Measurements on MoSe2 (P63/mmc) find a formation enthalpy of -234.2 kJ/mol (powder, 298.15 K, fluorine-combustion calorimetry). Within RPA@r2SCAN, 3R-molybdenum diselenide (R3m) is found to have a heat of formation of -0.7 eV atom⁻¹.

Within DFT-LDA, NiPtIrHf (Pmmm) is found to have a heat of formation of -0.8 eV atom⁻¹.

Within rev-vdW-DF2, Al₅InN₄P₂ (R3) (remark: doubtful: it includes the strain energy of another functional's geometry) is found to have a heat of formation of -0.8 eV atom⁻¹.

CoLaC₂ (Amm2) was studied in DFT (PBEsol), where its heat of formation equals -0.3 eV atom⁻¹.

Within GAM, CsLiAuBi (Ama2) (remark: doubtful: it includes the strain energy of another functional's geometry) is found to have a heat of formation of -0.2 eV atom⁻¹.

Within rev-vdW-DF2, K₂Ca₂SbBi (P4mm) is found to have a heat of formation of -0.8 eV atom⁻¹.

Within r2SCAN meta-GGA, In₃ZnAsSe₄ (P1) is found to have a heat of formation of -0.7 eV atom⁻¹.

GaKAsH (P3m1) was studied in r2SCAN meta-GGA, where its heat of formation equals -0.5 eV atom⁻¹.

Within rSCAN, Hf₄ON (Cmmm) (remark: doubtful: it includes the strain energy of another functional's geometry) is found to have a heat of formation of -1.7 eV atom⁻¹.

ZnBa₂SeO₆ (Fm3̄m) was studied in GAM, where its heat of formation equals -1.5 eV atom⁻¹.

CuAgHf₂ (P4mm) was studied in r2SCAN meta-GGA, where its heat of formation equals -0.1 eV atom⁻¹.

Al₂NiAu₂Zr₃Mg (Amm2) was studied in PET-OMat-S (machine-learned potential), where its heat of formation equals -0.6 eV atom⁻¹.